Computed values

1. GdB3C3 in R3m: GGA-PBEsol volume 9.8 Å³ per atom
2. B2 ZrRu in Pm-3m: MACE-MPA-0 (machine-learned potential) volume 17.6 Å³ per atom [experiment: volume = 17.21 Å³/atom (diffraction)]
3. sodium oxide in Pn3̄m, under an applied pressure of 2 GPa: r²SCAN volume 19.6 Å³ per atom [experiment: Na2O (Fm-3m) at ambient pressure: volume = 14.25 Å³/atom (diffraction)]
4. Na₄AsBr in I4/mmm, (001) plane strained biaxially by -2%: PET-OMAD-S (machine-learned potential) volume 27.2 Å³ per atom
5. B2 MgAg in Pm3̄m: WC volume 17.8 Å³ per atom [experiment: volume = 18.00 Å³/atom (diffraction)]
6. W4Mo in R-3m: GGA-PBEsol volume 15.6 Å³ per atom
7. PtAu in P4/mmm: r²SCAN+rVV10 volume 16.2 Å³ per atom
8. zinc-blende copper(I) chloride in F4̄3m: r²SCAN+D3(BJ) volume 19.0 Å³ per atom [experiment: volume = 19.90 Å³/atom (diffraction)]
9. Mo₃NbN₄ in P3̄m1: MACE-MPA-0 (machine-learned potential) volume 10.2 Å³ per atom
10. SnCa₂PBr₃ in P4/mmm, -0.75% uniaxial strain parallel to [100]: SevenNet-l3i5 (machine-learned potential) volume 29.4 Å³ per atom
11. zinc-blende GaP in F-43m: GFN1-xTB (tight binding) volume 22.5 Å³ per atom [experiment: volume = 20.24 Å³/atom (diffraction)]
12. NbTa₂HfN₄ in P6̄m2, (0001) plane strained biaxially by +2.4%: GGA-PBEsol volume 11.0 Å³ per atom